Simulation summary

Formula & Symmetry & Case & Functional & Volume per atom [Å3/atom] & experiment \\
\hline
VS & Pnma & no spin & r2SCAN & 13.5 & VS (Pnma): volume = 14.11 Å³/atom (diffraction) \\
Pt2 Se4 Te1 & #11 & - & r²SCAN+rVV10 & 21.9 & - \\